Calculated properties

| formula | symmetry | case | method | remark | result | experiment |
|---|---|---|---|---|---|---|
| Li8GeO6 | R-3, no. 148 | - | SevenNet-l3i5+D3(BJ) (machine-learned potential) | - | lowest optical phonon at the zone centre (negative if imaginary) 214.8 cm⁻¹ | - |
| MgGeN2 | P3m1 | - | GW (G0W0@PBE) | - | computed smallest direct gap 1.003 eV | MgGeN2 (Pna21): band gap = 4.28 eV (film, optical transmittance) |
| K5AuPSb | P63mc | - | PET-MAD-S 1.6+D3(BJ) (machine-learned potential) | - | formation energy -0.56 eV per atom | - |
| CdCO3 | R-3c | on the lattice of MgCO3 | PW91 | - | mean electron effective mass 0.92 electron masses | - |
| BaPbHf2O6 | Pmm2, no. 25 | - | GW (G0W0@PBE) | - | computed smallest direct gap 4.603 eV | - |
| PbSiN2 | P3m1, no. 156 | - | PBE+D3(BJ) | - | computed smallest direct gap 1.234 eV | - |
| VTiCN | Cm, no. 8 | - | r2SCAN meta-GGA | - | density 5.579 g/cm³; mean distance to the nearest neighbour 2.084 Å; lattice constant a 5.140 Å; lattice constant b 2.968 Å; lattice constant c 5.165 Å; β of the conventional cell 109.4 ° | - |
| B1 chromium(III) nitride | - | - | DFT (PBE) | not the ground state; doubtful; without LO-TO splitting | highest zone-center phonon frequency 224 cm⁻¹ | CrN (Fm-3m): highest zone-centre phonon = 403 cm⁻¹ (film, 300 K, far-infrared ellipsometry) |